| crystal | space group | system | theory | remark | result | expt. |
|---|---|---|---|---|---|---|
| BaSrPtZn | R3m | - | SevenNet-l3i5 (machine-learned potential) | - | lowest optical phonon at the zone centre (negative if imaginary) 52.14 cm⁻¹ | - |
| TaPt | P4/nmm | (100) plane strained biaxially by -1.5% | PBEsol | - | volume 16 Å³/atom | - |
| MgCu2GeSe4 | I-42m | +1.5% uniaxial strain along [001] | PBEsol | without LO-TO splitting | highest zone-center phonon 288 cm-1 | - |
| ScAlCO | R-3m | - | SevenNet-0 (machine-learned potential) | - | volume 12 Å³/atom | volume 11.55 Å³/atom (293 K, diffraction) |
| ordered V5In0.5Ga0.5 | C2/m | (100) plane strained biaxially by -2% | PBEsol | without LO-TO splitting | highest zone-center phonon 335 cm-1 | - |
| SnPb2CGe2 | I-4m2 | - | WC | - | density of states within about 0.2 eV of the Fermi level 0.289 states/eV per atom | - |
| CaAlSbO | P63mc | - | HSE06 | - | theoretical smallest direct gap 2.082 eV | - |
| TiIn | P21/m | - | r2SCAN | - | electron-phonon coupling constant λ 0.415; electrons' mean free path at 300 K 3.756 nm | - |
| ordered Ba0.5Sr0.5LaPt4 | Immm | lattice parameters set to BaSrLa2Au8 values | r2SCAN | without LO-TO splitting | highest zone-center phonon 126 cm-1 | - |
| 1T-TiS2 | P-3m1 | +2% uniaxial strain along [11-20] | GFN1-xTB (tight binding) | doubtful: it relaxed to a cell whose proportions differ from the given one's by over 8% | volume 18 Å³/atom | unstrained TiS2 (P-3m1): volume 19.14 Å³/atom (diffraction) |
| ordered Hg0.5Cd0.5Se0.75Te0.25 | Pm | (100) plane strained biaxially by -1.5% | HSE06 | - | theoretical smallest direct gap 0.331 eV | - |
| Ta5W2 | R-3m | - | EAM (force field) | without LO-TO splitting | highest zone-center phonon 168 cm-1 | - |